{"compound": "Au2CuP", "space_group": "P4/mmm", "method": "MS0", "atomic volume [Å^3/atom]": 15.0}
{"compound": "MoWCoNi2Si4", "space_group": "C2", "system": "ordered, space group C2, 100% unlike pairs", "method": "r2SCAN+rVV10", "atomic volume [Å^3/atom]": 13.8}
{"compound": "ordered Rb0.8Na0.2I", "space_group": "Immm", "method": "DFT (r2SCAN)", "atomic volume [Å^3/atom]": 47.3}
{"compound": "C8H22N2O20", "space_group": "P-1", "system": "at 1.5 gigapascals", "method": "rVV10", "remark": "doubtful: the cell's symmetry or starting geometry may have kept it from a lower structure", "atomic volume [Å^3/atom]": 8.0, "experiment": "C8H22N2O20 (P-1) at ambient pressure: volume = 8.80 Å³/atom (100 K, diffraction)"}
{"compound": "V2Al", "space_group": "Cmcm", "method": "DFT (PBEsol)", "atomic volume [Å^3/atom]": 13.6}
{"compound": "ordered Sn0.25Ge0.75S0.5Te0.25Se0.25", "space_group": "Cm", "system": "at 1 gigapascals", "method": "DFT (PBEsol)", "atomic volume [Å^3/atom]": 22.2}
{"compound": "TaV5Rh2", "space_group": "P-4m2", "method": "PET-OMAD-S (machine-learned potential)", "atomic volume [Å^3/atom]": 13.8}
{"compound": "iron monosilicide", "space_group": "P2_1/c", "system": "+1.6% [100] uniaxial strain", "method": "DFT (PBEsol)", "atomic volume [Å^3/atom]": 10.8}
{"compound": "HfVNi4", "space_group": "Pmmn", "method": "PET-OMat-S (machine-learned potential)", "atomic volume [Å^3/atom]": 12.9}
{"compound": "Co7Pd", "space_group": "P-6m2", "system": "+1% biaxial strain in the (10-10) plane", "method": "DFT (PBEsol)", "atomic volume [Å^3/atom]": 11.2}
{"compound": "Ti8GaC4", "space_group": "I4/m", "method": "DFT (r2SCAN)", "atomic volume [Å^3/atom]": 13.4}
{"compound": "C24H56BiI9N4", "space_group": "P-1", "system": "+3% [010] uniaxial strain", "method": "DFT (r2SCAN)", "remark": "doubtful: the cell isn't fully relaxed", "atomic volume [Å^3/atom]": 13.1, "experiment": "unstrained C24H56BiI9N4 (P-1): volume = 12.49 Å³/atom (290 K, diffraction)"}
{"compound": "Hf3Ti3CoSeS", "space_group": "P-6", "system": "+0.8% biaxial strain in the (0001) plane", "method": "r2SCAN+SOC", "atomic volume [Å^3/atom]": 16.4}
{"compound": "EuCa6", "space_group": "R-3", "method": "hybrid DFT (HSE06)", "atomic volume [Å^3/atom]": 45.1}
{"compound": "Ta2NiPt", "space_group": "Pmm2", "system": "at 2 gigapascals", "method": "hybrid DFT (HSE06)", "atomic volume [Å^3/atom]": 15.1}
{"compound": "In3Se4", "space_group": "R-3m", "system": "at 4 gigapascals", "method": "rVV10", "atomic volume [Å^3/atom]": 24.5}
{"compound": "lead sulfide", "space_group": "Pm-3m", "system": "at 6 gigapascals", "method": "r2SCAN+D3(BJ)", "atomic volume [Å^3/atom]": 21.7, "experiment": "PbS (Fm-3m) at ambient pressure: volume = 26.06 Å³/atom (250 K, diffraction)"}
{"compound": "titanium", "space_group": "R-3m", "system": "+0.8% [1-100] uniaxial strain", "method": "MEAM (force field)", "atomic volume [Å^3/atom]": 17.7, "experiment": "unstrained Ti (P63/mmc): volume = 17.64 Å³/atom (diffraction)"}
{"compound": "Ag2CdSiSTe3", "space_group": "Cm", "method": "DFT (PBEsol)", "atomic volume [Å^3/atom]": 28.0}
{"compound": "Pd3S", "space_group": "Cmcm", "system": "+3% [100] uniaxial strain", "method": "PET-MAD-S 1.6 (machine-learned potential)", "atomic volume [Å^3/atom]": 15.8}
{"compound": "Cu3AgZn2Si2Te8", "space_group": "C2", "method": "DFT (PBEsol)", "atomic volume [Å^3/atom]": 26.8}
{"compound": "C3H6N8O", "space_group": "P2_1/c", "method": "rVV10", "atomic volume [Å^3/atom]": 9.5, "experiment": "volume = 9.62 Å³/atom (116 K, diffraction)"}
{"compound": "PdNiPtSi2", "space_group": "Pmc2_1", "system": "(100) plane strained biaxially by +2.4%", "method": "DFT (PBEsol)", "atomic volume [Å^3/atom]": 13.3}
{"compound": "ordered Cd0.2Mg0.8S0.4Se0.6", "space_group": "Imm2", "method": "DFT (r2SCAN)", "atomic volume [Å^3/atom]": 25.3}
{"compound": "CrBiO3", "space_group": "Pm-3m", "method": "DFT (r2SCAN)", "remark": "not the ground state", "atomic volume [Å^3/atom]": 11.5, "experiment": "CrBiO3 (C2/c): volume = 11.79 Å³/atom (130 K, diffraction)"}
{"compound": "Ba2SrZr2HfO9", "space_group": "P-3m1", "method": "SevenNet-0 (machine-learned potential)", "atomic volume [Å^3/atom]": 15.0}
{"compound": "Ti4Mo3", "space_group": "Cm", "method": "hybrid DFT (HSE06)", "atomic volume [Å^3/atom]": 16.0}
{"compound": "MnPd3Ag4", "space_group": "Immm", "method": "DFT (PBEsol)", "atomic volume [Å^3/atom]": 15.5}
{"compound": "ordered GeZr0.5Ti0.5O3", "space_group": "Pm", "method": "MS1", "atomic volume [Å^3/atom]": 13.5}
{"compound": "Pd2Zn3", "space_group": "P-3m1", "method": "SevenNet-0 (machine-learned potential)", "atomic volume [Å^3/atom]": 16.6}
{"compound": "Ta4AuC2As", "space_group": "P-6m2", "system": "(0001) plane strained biaxially by +0.8%", "method": "DFT (PBEsol)", "atomic volume [Å^3/atom]": 14.4}
{"compound": "Mo2MnS2Se4", "space_group": "P3m1", "method": "r2SCAN+rVV10", "remark": "not the ground state; doubtful", "atomic volume [Å^3/atom]": 20.4}